1. La$_2$PtCuC in P4/mmm, tetragonal: r²SCAN bulk resistivity × MFP, c direction 7.958 10⁻¹⁶ Ω m²
2. PtSSe in R-3m, rhombohedral, [1-100]–[0001] shear strain: +3.6%: r²SCAN+D3(BJ) energy relative to the unstrained structure 0.932 meV atom⁻¹, stress in shear 0.348 GPa
3. In$_2$GaTe$_2$Se in P-3m1, trigonal, -1.5% equibiaxial strain in (11-20): optPBE-vdW volume per atom 27.9 Å³/atom
4. SnCuGe in F-43m, cubic: SOGGA heat of formation 0.03 eV per atom
5. RbAgF$_5$ in C2/m, monoclinic: GGA-PBEsol (remark: without LO-TO splitting) maximum zone-center phonon frequency (no LO-TO splitting) 601 1/cm
6. SrCu$_2$Ga in C2/m, monoclinic: r²SCAN cell length a 7.384 Å, cell parameter along the b axis 4.260 Å, unit-cell edge length c 5.817 Å, volumetric mass density 5.702 g/cc, mean nearest-neighbour (NN) spacing 2.603 Å, mean Sr–neighbor distance (14 nearest neighbors) 3.412 Å
7. Sc$_2$PbZrO$_6$ in R3, rhombohedral: GGA-PBEsol m$_h$* (harmonic average over directions) 8.179 m_e, polycrystalline shear modulus in the Voigt-Reuss-Hill approximation 62.09 GPa, polycrystalline Young's modulus (Hill) 163.8 GPa, C$_{11}$ 269.7 GPa, C$_{12}$ 139.8 GPa
8. LiMgPtSb in F-43m, cubic: N12-SX DOS within ~0.2 eV of E$_F$ 0.092 states/eV per atom
9. Mg$_3$BeO$_4$ in P6$_3$mc, hexagonal: r²SCAN m$_h$* (harmonic average over directions) 1.153 m_e, maximum zone-centre vibrational frequency of the computational cell 746.5 1/cm, mixing energy relative to BeO and MgO in the P63mc structure 60.66 meV atom⁻¹
10. AlZn$_3$ in R-3m, rhombohedral, -1.5% equibiaxial strain in (0001): MS2 DOS within ~0.2 eV of E$_F$ 0.294 states/eV per atom
11. InAl5P3Sb3 in P3m1: MACE-MPA-0 (machine-learned potential) (remark: without LO-TO splitting) maximum zone-center phonon frequency (no LO-TO splitting) 402 1/cm
12. MgTiO3 in Cmc21: rigid-ion Morse (force field) volume per atom 10.4 Å³/atom; vs experimental value: MgTiO3 (R-3): volume = 10.25 Å³/atom (diffraction)
13. gamma-molybdenum monocarbide, -1% equibiaxial strain in (0001): r²SCAN (remark: without LO-TO splitting) maximum zone-center phonon frequency (no LO-TO splitting) 621 1/cm
14. ZrGeC$_2$ in P3m1, trigonal: PET-OMAD-S (machine-learned potential) heat of formation 0.25 eV per atom
15. NaBiTe$_2$ in R3m, rhombohedral: LDA m$_h$* (harmonic average over directions) 0.533 m_e
16. ScNb$_2$Mn$_3$ in P4/mmm, tetragonal: PBEsol+DMFT (remark: doubtful: the result may owe much to the strain of another method's geometry) largest persistent d-electron local moment in the paramagnet 1.034 μ_B, max. d-shell μ$_{inst}$ 2.246 μ_B, quasiparticle mass enhancement 1.726
17. Lu$_2$Ni$_2$Al in Immm, orthorhombic: HSE heat of formation -0.59 eV per atom
18. Sc4GaPS2 in P2/m, no. 10: HISS+SOC volume per atom 18.8 Å³/atom
19. VIr in I4$_1$/amd, tetragonal, with the lattice vectors of TaIr: HSE DOS within ~0.2 eV of E$_F$ 0.576 states/eV per atom, mean magnitude of the group velocity on the Fermi surface 3.832 10⁵ m/s
20. Sr$_2$Ag$_2$AsPO$_8$ in Amm2, orthorhombic: r²SCAN (remark: without LO-TO splitting) maximum zone-center phonon frequency (no LO-TO splitting) 1018 1/cm
21. HPbSeCl in C2/m, +3% biaxial strain in the (001) plane, other dimensions held: r²SCAN+rVV10 lowest zone-centre optic mode frequency (negative when imaginary) 29.03 1/cm
22. CaMgZn in I4mm, tetragonal: PET-OMat-S (machine-learned potential) bulk modulus B$_0$ 31 GPa
23. alpha-MgCl2 in R-3m, +3.6% shear strain between [1-100] and [11-20]: optPBE-vdW lowest zone-centre optic mode frequency (negative when imaginary) 149.3 1/cm
24. LiGaC in F-43m, on the lattice of LiAlC: HSE theoretical E$_g$^dir 3.127 eV